First-principles data

wurtzite-derived manganese germanium nitride, Sb_Ge center, 1 in every 8 substituted
functional: DFT (LDA)
calculated maximum gap around the Fermi energy: 0.335 eV
calculated E_gap (HOMO-LUMO): 0.000 eV
expt.: undoped MnGeN2 (Pna21): band gap = 2.5 eV (powder, diffuse reflectance)

SnB₂O₃F₂ (space group P31m, #157)
functional: HLE17
calculated maximum gap around the Fermi energy: 5.638 eV
calculated E_gap (HOMO-LUMO): 5.638 eV
expt.: band gap = 5.1 eV (powder, UV-vis reflectance)

tantalum dioxide fluoride (space group Imma, #74), neutral Vac_F center, supercell size: 32 atoms
functional: MS-B86bl
calculated maximum gap around the Fermi energy: 2.764 eV
calculated E_gap (HOMO-LUMO): 0.000 eV
expt.: undoped TaO2F (Pm-3m): optical gap = 4.1 eV (powder, diffuse reflectance)

AgInSiSe4 (space group I-4), Cd substituting for Ag, 20% Cd
functional: r2SCAN+rVV10
calculated maximum gap around the Fermi energy: 1.528 eV
calculated E_gap (HOMO-LUMO): 0.000 eV

BaAu₂SnS₄ (space group I222, #23)
functional: hybrid DFT (HSE06)
calculated maximum gap around the Fermi energy: 1.683 eV
calculated E_gap (HOMO-LUMO): 1.683 eV

triclinic bismuth orthoniobate, Mo_Bi center (6-fold site), 1 in every 4 substituted
functional: DFT (r2SCAN)
remark: doubtful
calculated maximum gap around the Fermi energy: 1.403 eV
expt.: BiNbO4 (P-1): optical gap = 3.36 eV (at an unstated temperature, by diffuse reflectance, on a polycrystal)

Sr₂H₂BrI (space group P4mm, #99), Cl_I center, 1 in every 8 substituted
functional: DFT (r2SCAN)
calculated maximum gap around the Fermi energy: 4.146 eV
calculated E_gap (HOMO-LUMO): 4.146 eV

FrSnBr₃ (space group Pm3̄m, #221)
functional: DFT (PBEsol)
calculated maximum gap around the Fermi energy: 0.279 eV
calculated E_gap (HOMO-LUMO): 0.279 eV

K2PbZrSe4 (space group P2/m)
functional: DFT (PBEsol)
calculated maximum gap around the Fermi energy: 0.294 eV
calculated E_gap (HOMO-LUMO): 0.294 eV

InAl₇PAs₇ (space group Cm, #8), neutral Vac_As center (site 1 of 5), supercell size: 32 atoms
functional: hybrid DFT (HSE06)
calculated maximum gap around the Fermi energy: 0.516 eV
calculated E_gap (HOMO-LUMO): 0.000 eV

In6TeO12 (space group R-3), S substituting for O (2-fold site), 8.33% S
functional: DD-RSH-CAM
calculated maximum gap around the Fermi energy: 2.827 eV
calculated E_gap (HOMO-LUMO): 2.827 eV

BaZnTe₂O₇ (space group Ama2, #40)
functional: LMBJ
calculated maximum gap around the Fermi energy: 2.960 eV
calculated E_gap (HOMO-LUMO): 2.960 eV

stannite-type copper cadmium tin selenide, Pd_Cu center, Pd doping level: 25%
functional: TASK
calculated maximum gap around the Fermi energy: 0.976 eV
calculated E_gap (HOMO-LUMO): 0.000 eV
expt.: undoped Cu2CdSnSe4 (stannite, I-42m): band gap = 0.94 eV (300 K, direct, average or recommended value)

GaAl4As3Sb2 (space group I-4m2), neutral As-on-Sb antisite, 30-atom cell
functional: HLE16
calculated maximum gap around the Fermi energy: 1.169 eV
calculated E_gap (HOMO-LUMO): 1.169 eV

Ag₄CdGe₂S₇ (space group Cc, #9), Se_Ge center (site 2 of 2), 1 in every 4 substituted
functional: PBEsol+D3(BJ)
calculated maximum gap around the Fermi energy: 0.715 eV
calculated E_gap (HOMO-LUMO): 0.715 eV

ordered CdSe₀.₅Te₀.₅ (space group Pmc2₁, #26), As_Se center, 1 in every 8 substituted
functional: HISS
calculated maximum gap around the Fermi energy: 1.264 eV
total spin moment per cell: 1 μB
largest on-site spin moment: 0.270 μB

tetragonal palladium monosulfide, Zr_Pd center (site 3 of 3), 1 in every 16 substituted
functional: hybrid DFT (HSE06)
calculated maximum gap around the Fermi energy: 0.802 eV
calculated E_gap (HOMO-LUMO): 0.000 eV
expt.: undoped PdS (P42/m): band gap = 1.6 eV

HfSn₂SiO₈ (space group Immm, #71), neutral Vac_O center (next to 1 Si and 2 Sn), supercell size: 24 atoms
functional: optB86b-vdW
calculated maximum gap around the Fermi energy: 1.436 eV
calculated E_gap (HOMO-LUMO): 1.436 eV

GaAlTeSe (space group P3m1, #156), neutral Liᵢ center, supercell size: 48 atoms
functional: r2SCAN+D3(BJ)
calculated maximum gap around the Fermi energy: 0.841 eV
calculated E_gap (HOMO-LUMO): 0.000 eV

Sc₅InGaN₇ (space group R3m, #160)
functional: mBEEF
calculated maximum gap around the Fermi energy: 0.887 eV
calculated E_gap (HOMO-LUMO): 0.887 eV

ThSe₂Cl₂ (space group C2/m, #12), S_Cl center, 1 in every 12 substituted
functional: r2SCAN+D3(BJ)
calculated maximum gap around the Fermi energy: 1.056 eV
calculated E_gap (HOMO-LUMO): 0.114 eV

mercury dibromide (space group P3̄m1, #164)
functional: HSE06+D3(BJ)
calculated maximum gap around the Fermi energy: 2.625 eV
calculated E_gap (HOMO-LUMO): 2.625 eV
expt.: HgBr2 (Cmc21): band gap = 3.6 eV

zinc blende ZnSe
functional: hybrid DFT (HSE06)
calculated maximum gap around the Fermi energy: 2.396 eV
calculated E_gap (HOMO-LUMO): 2.396 eV
expt.: band gap = 2.8 eV (0 K)

copper(II) tantalate (space group Imm2, #44)
functional: vdW-DF2
remark: doubtful
calculated maximum gap around the Fermi energy: 1.746 eV
expt.: CuTa2O6 (phase not stated): band gap = 2.4 eV (approximate)